Simulation summary

1. Hf21TlC14Sb13N [R3]: r²SCAN V/N 20.7 A^3/atom
2. BaNbO6Sb [P312, no. 149]: r²SCAN V/N 15.8 A^3/atom
3. F12HgLi2Sn2 [P312, no. 149]: r2SCAN+rVV10 V/N 12.3 A^3/atom
4. AsHf2InTe2 [P-3m1, no. 164]: r2SCAN+rVV10 V/N 25.6 A^3/atom
5. Ag2Al2S3Te [C2, no. 5]: r2SCAN+rVV10 V/N 23.0 A^3/atom
6. Al15AsCu16S16Te16 [P1, no. 1], no spin: B3LYP V/N 24.0 A^3/atom
7. magnesium orthotellurate [R-3, no. 148]: r²SCAN V/N 11.0 A^3/atom
8. BaCuSe3Y [Pnma, no. 62]: r²SCAN V/N 26.9 A^3/atom
9. Ga3Ge4Pt3 [Im-3m, no. 229]: r²SCAN V/N 17.1 A^3/atom
10. Bi15CuMoO56Ti15 [P1, no. 1]: r²SCAN V/N 12.9 A^3/atom
11. BeP2Si [Pna21, no. 33]: r²SCAN V/N 16.7 A^3/atom
12. AcLaO2S [P3m1, no. 156]: r2SCAN+rVV10 V/N 20.8 A^3/atom
13. In2MgP4S12 [P2, no. 3]: r2SCAN+rVV10 V/N 22.1 A^3/atom
14. La6O12W [R-3, no. 148]: HSE V/N 15.9 A^3/atom
15. germanium(IV) sulfide [I212121, no. 24]: r2SCAN+rVV10 V/N 22.5 A^3/atom [measured: GeS2 (I-42d): volume 22.88 Å³/atom (diffraction)]
16. CuTa12Mo11O48 [Fmm2]: r2SCAN+U V/N 11.9 A^3/atom
17. MoO4Sn [I41md, no. 109]: SCAN V/N 11.7 A^3/atom
18. Y3NbO7 [C2221]: r²SCAN V/N 13.3 A^3/atom
19. Ta2PdB [Cmcm]: GGA-PBEsol V/N 13.6 A^3/atom
20. CsSiTe2 [P42/nmc, no. 137]: r²SCAN V/N 44.5 A^3/atom
21. C8Hf4MgNb6Sn4 [P2/m, no. 10]: r²SCAN V/N 15.5 A^3/atom
22. Al7As8S8TlZn8 [R3m, no. 160]: r2SCANh V/N 21.7 A^3/atom
23. Li3Ca3Nd3Mg16Zn4 [R3m]: r²SCAN V/N 23.6 A^3/atom
24. Ge10Ho3Ir4Sr2 [P4/mbm, no. 127]: r²SCAN V/N 19.8 A^3/atom
25. C7Sc6Zr2 [Fm-3m, no. 225]: r²SCAN V/N 13.9 A^3/atom
26. TiTa2Bi [P4/nmm]: r²SCAN V/N 21.3 A^3/atom
27. AlMg3 [Pm-3m, no. 221]: r²SCAN V/N 20.6 A^3/atom
28. Fe6Hf2Ta5 [R-3m, no. 166]: r²SCAN V/N 15.2 A^3/atom
29. NaCa3CeV3O13 [P-1]: r2SCAN+U V/N 13.4 A^3/atom
30. Au3Li2 [P4132, no. 213]: r²SCAN V/N 15.6 A^3/atom
31. CaO4Ru [Pbcn, no. 60]: r2SCAN+rVV10 V/N 12.9 A^3/atom
32. BiSn2Sr [Cmcm, no. 63]: r2SCAN+rVV10 V/N 31.1 A^3/atom